Cd₃F₂Br₄ (I4/mmm), at p = 3 GPa / PET-OMat-S (machine-learned potential) / volume per atom: 28.8 Å3/atom
Cr₆GaBi (P6̄m2) / DFT-PBE / volume per atom: 13.9 Å3/atom
γ-dinickel orthosilicate, under biaxial strain of -2.4% in the (111) plane / rigid-ion Morse (force field) / volume per atom: 9.2 Å3/atom [experiment: unstrained Ni2SiO4 (Fd-3m): volume = 9.30 Å³/atom (296 K, diffraction)]
B32 LiCd / DFT-r2SCAN / volume per atom: 18.6 Å3/atom
InGaSSe (P6̄m2), under biaxial strain of -1% in the (0001) plane / PET-MAD-S 1.6+D3(BJ) (machine-learned potential) / volume per atom: 24.7 Å3/atom
ordered Zn₀.₂₅Cd₀.₇₅O (P4̄3m), +1.5% [001] uniaxial strain / MACE-MPA-0 (machine-learned potential) / volume per atom: 15.7 Å3/atom
ScSb₂FeO₆ (R3m) / MACE-MPA-0 (machine-learned potential) / volume per atom: 14.7 Å3/atom
cubic ceric oxide, under biaxial strain of +1.5% in the (111) plane / DFT-PBEsol / volume per atom: 13.3 Å3/atom [experiment: unstrained CeO2 (Fm-3m): volume = 13.18 Å³/atom (298 K, diffraction)]
hcp cobalt metal (P6₃/mmc) / DFT-r2SCAN / volume per atom: 10.6 Å3/atom [experiment: volume = 11.07 Å³/atom (diffraction)]
HfZr₃Ti₂N₆ (Amm2), under biaxial strain of +1.5% in the (001) plane / DFT-PBE / volume per atom: 11.6 Å3/atom
NiAl₂ (I4/mmm) / DFT-PBE / volume per atom: 13.5 Å3/atom
InB₂N₃ (Fmm2) / DFT (LDA) / volume per atom: 10.5 Å3/atom
CSi3 (P3m1), +1.2% uniaxial strain along [0001] / DFT-PBE / volume per atom: 15.1 Å3/atom
Co₃NiSiPb (P3m1), -1% [0001] uniaxial strain / DFT-PBEsol / volume per atom: 12.7 Å3/atom
Zr3In2Ga3 (P-6m2) / DFT-PBE / volume per atom: 21.2 Å3/atom
AgNaS (Cmcm) / PET-OMAD-S (machine-learned potential) / volume per atom: 20.6 Å3/atom